{"compound": "ordered InAs0.4Sb0.6", "space_group": "R3m, rhombohedral", "method": "PET-OMAD-S (machine-learned potential)", "remark": "without LO-TO splitting", "highest zone-center phonon [cm⁻¹]": 207}
{"compound": "MgCdSn2P4", "space_group": "I-4, tetragonal", "method": "r2SCAN meta-GGA", "bulk modulus [GPa]": 64}
{"compound": "YSc2In2N5", "space_group": "I4/mmm, tetragonal", "method": "RS-DDH", "calculated smallest direct gap [eV]": 1.461}
{"compound": "KSr2O6I", "space_group": "R-3, rhombohedral", "system": "(11-20) biaxial strain, ε∥ = +1.5%, ε⊥ = 0", "method": "SevenNet-l3i5 (machine-learned potential)", "energy relative to the unstrained cell [meV/atom]": 2.528, "mean in-plane stress, positive in tension [GPa]": 1.619}
{"compound": "CsAlH4", "space_group": "F-43m, cubic", "method": "DFT-LDA", "static dielectric constant": 5.4}
{"compound": "Mg2Cd2HgSeTe4", "space_group": "Cm", "system": "-1% biaxial strain in the (010) plane", "method": "GGA-PBEsol", "volume [Å³ per atom]": 32.2}
{"compound": "CsPbCO3F", "space_group": "P-6m2", "measured": "a = 5.389, c = 5.107 Å (293 K, diffraction)", "method": "HSE06 hybrid DFT", "density [g/cm³]": 5.425, "mean distance to the nearest neighbour [Å]": 1.894, "lattice constant a [Å]": 5.444, "lattice constant c [Å]": 4.997, "mean distance from the Pb site to its 8 nearest neighbours [Å]": 2.677}
{"compound": "MgZn4Se2Te3", "space_group": "I-4m2, tetragonal", "system": "constrained to the MgCd4Se2Te3 lattice", "method": "HISS", "calculated band gap [eV]": 1.89}
{"compound": "A15 V3Sb", "space_group": "Pm-3n, cubic", "method": "r2SCAN meta-GGA", "density of states within about 0.2 eV of the Fermi level [states/eV per atom]": 0.525}
{"compound": "Sr2GeO4", "space_group": "P21/c, monoclinic", "method": "HSE06 hybrid DFT", "calculated smallest direct gap [eV]": 5.489}
{"compound": "K2CdSnS4", "space_group": "I-42m, tetragonal", "method": "r2SCAN meta-GGA", "volume [Å³ per atom]": 25.7}
{"compound": "LaPO4", "space_group": "I41/a, tetragonal", "measured": "LaPO4 (P21/c): optical gap = 8.0 eV (host exciton creation energy near 10 K)", "method": "DD-RSH-CAM", "calculated smallest direct gap [eV]": 8.959}
{"compound": "Ru", "measured": "volume = 13.55 Å³/atom (diffraction)", "method": "PET-MAD-S 1.6 (machine-learned potential)", "volume [Å³ per atom]": 13.5}
{"compound": "TiMo2CN2", "space_group": "P3m1", "method": "optB86b-vdW", "density of states within about 0.2 eV of the Fermi level [states/eV per atom]": 0.389, "spin polarisation near the Fermi level [%]": -8.32, "largest spin moment on one atom [μB]": 0.176}
{"compound": "ordered Mg0.2Zn0.8O", "space_group": "I4/mmm, tetragonal", "system": "-0.75% (100) biaxial strain", "measured": "Mg0.2Zn0.8O (wurtzite, P63mc): band gap = 3.58 eV (film, 300 K, UV-Vis transmittance and reflectance)", "method": "GW (G₀W₀@r2SCAN)", "calculated band gap [eV]": 3.30}
{"compound": "Ba2YAlO5", "space_group": "Imma, orthorhombic", "method": "r2SCAN meta-GGA", "remark": "doubtful", "hole mass (harmonic mean over directions) [m_e]": 0.828}
{"compound": "In3Ga2AlAs6", "space_group": "P3m1, trigonal", "method": "r2SCAN meta-GGA", "formation energy [eV per atom]": -0.41}
{"compound": "TiPtAuCu", "space_group": "I-4m2, tetragonal", "method": "GGA-PBEsol", "remark": "without LO-TO splitting", "highest zone-center phonon [cm⁻¹]": 237}
{"compound": "Ca2CuS3", "space_group": "Immm, orthorhombic", "method": "HSE12", "volume [Å³ per atom]": 21.0}
{"compound": "LuScIn4S8", "space_group": "C2/m, monoclinic", "system": "-1% (010) biaxial strain", "method": "PET-OMAD-S (machine-learned potential)", "energy relative to the unstrained cell [meV/atom]": 1.075, "mean in-plane stress, positive in tension [GPa]": -0.651}
{"compound": "CaSnF6", "space_group": "P312, trigonal", "system": "pressurized to 16 GPa", "method": "r2SCAN meta-GGA", "lowest optical phonon at the zone centre (negative if imaginary) [cm⁻¹]": -32.89, "mean electronic relative permittivity": 2.262, "long-wavelength refractive index (mean over directions)": 1.504, "birefringence (extraordinary less ordinary index)": 0.022}
{"compound": "MgTiPtZn", "space_group": "F-43m, cubic", "method": "HSE06 hybrid DFT", "remark": "without LO-TO splitting", "highest zone-center phonon [cm⁻¹]": 300}
{"compound": "V2Rh3", "space_group": "Immm, orthorhombic", "system": "pressurized to 8 GPa", "method": "GGA-PBEsol", "volume [Å³ per atom]": 12.9}
{"compound": "Cd5ZnSeS3Te2", "space_group": "Cm, monoclinic", "system": "-1% (010) biaxial strain", "method": "Stillinger-Weber (force field)", "remark": "without LO-TO splitting", "highest zone-center phonon [cm⁻¹]": 409}